1. VCu [Pmma], in the VPt lattice: PBEsol mean density of states in a window of roughly ±0.2 eV centred on E<sub>F</sub> 1.079 states/eV per atom, average v<sub>F</sub> 2.675 10⁵ m/s, direction-averaged ω<sub>p</sub> 4.308 eV, bulk resistivity × MFP, directional mean 8.437 10⁻¹⁶ Ω m²
2. InGaN<sub>2</sub> [R-3m], pressurized to 3 GPa: PET-MAD-S 1.6 (machine-learned potential) lattice thermal conductivity (κ<sub>xx</sub> + κ<sub>yy</sub> + κ<sub>zz</sub>)/3 at 300 K 7.282 W m-1 K-1, phonon thermal conductivity κ<sub>ph</sub> in the plane normal to c at 300 K 6.920 W m-1 K-1, c-axis lattice thermal conductivity at 300 K 8.005 W m-1 K-1, direction-averaged lattice contribution to the thermal conductivity at 300 K with every element isotopically pure 7.297 W m-1 K-1
3. L12 TiCo<sub>3</sub> [Pm-3m], (001)-plane biaxial strain: +1.5%: MEAM (force field) volume per atom 11.9 Å³ per atom [measured: unstrained TiCo3 (Pm-3m): volume = 11.80 Å³/atom (diffraction)]
4. Sc<sub>2</sub>AgIn [Fm-3m]: PBEsol lowest optical phonon frequency at Γ (imaginary shown as negative) 69.99 cm-1
5. ZrSe<sub>2</sub> [R-3m], pressurized to 1 GPa: SOGGA11 calculated bandgap energy 0.27 eV [measured: ZrSe2 (1T, P-3m1) at ambient pressure: band gap = 1.2 eV]
6. HfSn3S5Se3 [R3m]: MACE-MPA-0 (machine-learned potential) C44 17.91 GPa, isotropic Poisson ratio (VRH) 0.242, v<sub>L</sub> (polycrystal) 3.461 km/s, transverse acoustic velocity v<sub>T</sub> in polycrystalline form 2.019 km/s, elastic Debye temperature θ<sub>D</sub> 227.2 K
7. Nb3MoS8 [R3m]: rVV10 mean density of states in a window of roughly ±0.4 eV centred on E<sub>F</sub> 0.668 states/eV per atom
8. Ca<sub>2</sub>NBr [R-3m]: RPA@r²SCAN E<sub>f</sub> -1.61 eV atom⁻¹